Simulation summary

Task: estimate the r2SCAN result for NbTa4Mo (P3m1).
Answer: computed VBM–CBM gap 0.00 eV

Q: What does evGW@r2SCAN give for H2HgNCl (Pmma)?
A: The computed VBM–CBM gap is 5.47 eV.

Task: estimate the HSE06 result for K2NaAs (F-43m).
Answer: computed VBM–CBM gap 1.26 eV

Q: What does r2SCAN give for YAuZnIn (F-43m)?
A: The computed VBM–CBM gap is 0.00 eV.

Q: What does PBEsol give for ZrRuRh2B (P4/mmm)?
A: The computed VBM–CBM gap is 0.00 eV.

Task: estimate the HSE06 result for HfReSn2S8 (C2/m).
Answer: computed VBM–CBM gap 0.00 eV

Q: What does PBEsol give for W8Pd (I4/mmm)?
A: The computed VBM–CBM gap is 0.00 eV.

Q: What does PBE0 give for anticotunnite lithium oxide (-2.4% equibiaxial strain in (001))?
A: The computed VBM–CBM gap is 8.54 eV.
Measurements on unstrained Li2O (Fm-3m) find an optical gap of 6.6 eV (optical absorption).

Q: What does PBEsol+SOC give for FrAgCu2Se2 (C2/m) (+2% equibiaxial strain in (010), other strain components zero)?
A: The computed VBM–CBM gap is 1.45 eV.

Q: What does HISS give for CaHf2Ir2 (I4/mmm)?
A: The computed VBM–CBM gap is 0.00 eV.

Q: What does HSEsol give for LaCoZnGa2 (I-4m2)?
A: The computed VBM–CBM gap is 0.00 eV.

Task: estimate the LDA result for Hf2TiSSe5 (Cm) (external pressure of 1.5 GPa).
Answer: computed VBM–CBM gap 0.00 eV

Task: estimate the LDA result for Sc2NiTl (P4/mmm).
Answer: computed VBM–CBM gap 0.00 eV

Q: What does N12 give for Ag2Te2S (C2/m)?
A: The computed VBM–CBM gap is 0.00 eV.

Q: What does HSE06 give for Sr2Mn2OTe2F2 (I4/mmm) (under uniaxial strain of -1.5% in the [110] direction, other dimensions fixed)?
A: The computed VBM–CBM gap is 2.32 eV.

Q: What does N12 give for YCuOSe (P4/nmm) (external pressure of 2.5 GPa)?
A: The computed VBM–CBM gap is 1.55 eV.
In experiments on YCuOSe (tetragonal layered LaCuOS-type, P4/nmm) at ambient pressure, the band gap is 2.58 eV (powder, diffuse reflectance).